Calculated properties

crystal; space group; theory; remark; result; measured
LiVSi2O6 pyroxene; -; r²SCAN+U; -; "antiferromagnetic-to-paramagnetic transition temperature 20 K; T_ord (mean field) 78 K; Curie–Weiss θ -73 K; energy width of the spin-wave spectrum 21 meV; highest magnon speed 7.8 km/s; velocity of the slowest spin waves 2.5 km/s"; Néel temperature = 24 K (by nuclear magnetic resonance, on a powder)
HfSeS; C2/m, No. 12; r²SCAN+rVV10; -; "Hf 5d orbital occupancy per atom 2.6; Se 4p orbital occupancy per atom 4.5; occupied Se 4p band center relative to the valence band maximum -2.43 eV; S 3p orbital occupancy per atom 4.6; occupied S 3p band center relative to the valence band maximum -2.87 eV"; -
Ca2Mg3Ga4; Cmce, No. 64; DFT-r2SCAN; -; "R at λ = 450 nm 65 %; R at λ = 550 nm 66 %; R at λ = 633 nm 68 %; R at λ = 650 nm 69 %"; -
Y2UO6; Immm; DFT-r2SCAN; -; average volume per atom 12 Å3/atom; -
La5IrSb2; Pnma, No. 62; r²SCAN+rVV10; -; "shortest La–Ir bond length 2.89 Å; shortest La–Sb bond length 3.29 Å"; -
Mg4Au5Bi; P4/mmm, No. 123; DFT-r2SCAN; -; "bare plasma frequency ω_pl 6.34 eV; rms band velocity at the Fermi level 10.1 ×10⁵ m/s; ρ_0λ product 13.1 ×10⁻¹⁶ Ω m²; minimum plasma frequency 5.29 eV; plasma frequency along the direction where it is highest 6.81 eV; resistivity–mean free path product along the best axis 11.3 ×10⁻¹⁶ Ω m²"; -
BaSrPd2As2; P-3m1, No. 164; r²SCAN+rVV10; -; "imaginary dielectric function ε_2 (interband only) at 3 eV 4.0; imaginary dielectric function ε_2 (interband only) at 5 eV 5.4"; -
TcCl2F5; P-1, No. 2; r²SCAN+rVV10 shifted to the HSE06 gap; -; "refractive index for 589 nm light polarised at an angle of 16° to the a-axis 1.73; 589 nm refractive index along an indicatrix axis inclined at 9° to b 1.93; 589 nm refractive index for polarization 29° off the c-axis 2.24"; -
La3Zn; P4/mmm, No. 123; DFT-r2SCAN; -; "C11 63.8 GPa; C12 17.1 GPa; C13 23.9 GPa; C33 47.0 GPa; C44 31.4 GPa; C66 18.4 GPa"; -
Rb3VO3Se; P21/m; r²SCAN shifted to the HSE06 gap; -; "n_∞ 1.84; high-frequency dielectric constant 3.37; refractive index n (λ = 589 nm) 1.89; long-wavelength Δn 0.089; birefringence at 589 nm 0.132; Abbe number 19"; -
Sc6SnS4; Cmcm, No. 63; DFT-r2SCAN; -; "Sc 3d orbital occupancy per atom 2.0; barycentre of the filled part of the Sc 3d band referenced to the Fermi energy -2.83 eV; Sn 5s orbital occupancy per atom 1.4; barycentre of the filled part of the Sn 5s band referenced to the Fermi energy -7.90 eV; Sn 5p orbital occupancy per atom 3.4; barycentre of the filled part of the Sn 5p band referenced to the Fermi energy -2.50 eV"; -
type-I clathrate Ba4Au3Si20; -; DFT-r2SCAN; -; "Ba 5p orbital occupancy per atom 6.0; barycentre of the filled part of the Ba 5p band referenced to the Fermi energy -14.02 eV; Au 5d orbital occupancy per atom 9.6; barycentre of the filled part of the Au 5d band referenced to the Fermi energy -5.16 eV; Si 3p orbital occupancy per atom 3.0; barycentre of the filled part of the Si 3p band referenced to the Fermi energy -3.69 eV"; -
SrCaRh2N2; P-4m2, No. 115; DFT-r2SCAN; -; "volume-specific absorption cross-section σ_abs/V of a small sphere in H₂O (400–700 nm) 27 μm²/μm³; volume-specific absorption cross-section σ_abs/V of a small sphere in H₂O (700–1350 nm) 8.1 μm²/μm³"; -
Ba2(OH)2BrCl; P3m1, No. 156; r²SCAN shifted to the HSE06 gap; -; "n_∞ 1.67; high-frequency dielectric constant 2.80; refractive index n (λ = 589 nm) 1.70; long-wavelength Δn 0.002; birefringence at 589 nm 0.000; Abbe number 43"; -
MgZr3Al; Cmcm, No. 63; DFT-r2SCAN; -; "C11 132 GPa; C12 75.9 GPa; C13 52.9 GPa; C22 153 GPa; C23 28.8 GPa; C33 162 GPa"; -
Bi4SeS5; C2/m; GW (G0W0 from r²SCAN); -; calculated energy band gap 1.0 eV; -
Ni7Ga; P-6m2, No. 187; DFT-r2SCAN; -; "imaginary dielectric function ε_2 (interband only) at 0.5 eV 138; imaginary dielectric function ε_2 (interband only) at 0.75 eV 62; imaginary dielectric function ε_2 (interband only) at 1 eV 43; imaginary dielectric function ε_2 (interband only) at 1.25 eV 34; imaginary dielectric function ε_2 (interband only) at 1.5 eV 27; imaginary dielectric function ε_2 (interband only) at 2 eV 22"; -
PtCuSb4; P21/c, No. 14; DFT-r2SCAN; -; "CIELAB lightness L* 82; CIE a* 2; CIE b* -2; CIELAB chroma C* 3"; -
La5CoRh; P21/m, No. 11; DFT-r2SCAN; -; "saturation magnetization 0.017 T; spin polarization at the Fermi level -1 %"; -
Sc2TaFe; Imm2, No. 44; DFT-r2SCAN; -; "Sc spin moment magnitude (with SOC) 0.15 Bohr magnetons; Fe spin moment magnitude (with SOC) 1.36 Bohr magnetons"; -
AgAl4; I4/m; DFT-r2SCAN; -; "real part of the dielectric function at 633 nm -25; ε_2 at 633 nm 26"; -
AgCu2IrCl8; P-1, No. 2; DFT-r2SCAN; -; E_f -0.7 eV atom⁻¹; -
Sr5Ir3O12; P-62m; DFT-r2SCAN; -; "Ir 5d orbital occupancy per atom 6.5; barycentre of the filled part of the Ir 5d band referenced to the Fermi energy -4.19 eV; O 2p orbital occupancy per atom 5.0; barycentre of the filled part of the O 2p band referenced to the Fermi energy -3.87 eV"; -
Ca3Ag2F8; P2/m, No. 10; DFT-r2SCAN; -; energy separation ΔE to the next valence band 0.17 eV; -
Ca2MgIrO6; C2/m, No. 12; r²SCAN shifted to the HSE06 gap; -; "calculated E_onset − E_g 0.40 eV; direct-transition absorption onset at α = 10 × 10⁴ cm⁻¹ 2.21 eV; coefficient of direct absorption for 589 nm light 4.7 per μm; theoretical maximum power conversion efficiency of a 0.5 μm thick solar cell from direct absorption 18.2 %"; -
Rh2MnSi; P4/mmm, No. 123; DFT-r2SCAN; -; "average Rh Bader charge -0.72 e; average Mn Bader charge 0.90 e; average Si Bader charge 0.54 e"; -
C7H10N2O; Pca21, No. 29; r²SCAN+rVV10; -; m_e* 4.20 m0; -
BiMn(AsO4)2; I-4m2, No. 119; r²SCAN+U; metallic, and in good metals electrons carry most of the heat; "Pugh's ductility index (B/G) 2.68; longitudinal sound velocity v_L 5.48 km/s; transverse elastic wave velocity v_t 2.74 km/s; average acoustic velocity 3.07 km/s; Debye temperature 392 K; minimum lattice thermal conductivity 1.1 W/(m K)"; -
Na2Ca3PuO6; C2/m, No. 12; r²SCAN+U; -; "average QTAIM atomic volume of Na 8.1 Å^3; average QTAIM atomic volume of Ca 11.7 Å^3; average QTAIM atomic volume of Pu 16.5 Å^3; average QTAIM atomic volume of O 16.1 Å^3"; -
BiAu5S4; P-1, No. 2; DFT-HSE06; -; calculated energy band gap 0.6 eV; -
NiAuO2; P63/mmc; r²SCAN+U; -; "R at λ = 450 nm 21 %; R at λ = 550 nm 15 %; R at λ = 633 nm 22 %; R at λ = 650 nm 23 %"; -
SbS24I3; R3m, No. 160; r²SCAN+rVV10; -; "zz component of the Sb electric-field-gradient tensor in its principal axis system -17.2 ×10²¹ V/m²; asymmetry parameter η of the Sb EFG tensor 0.00; Sb quadrupolar coupling constant C_Q (absolute value) 226 MHz; highest Sb NQR frequency 67.7 MHz; zz component of the I electric-field-gradient tensor in its principal axis system 69.2 ×10²¹ V/m²; asymmetry parameter η of the I EFG tensor 0.05"; -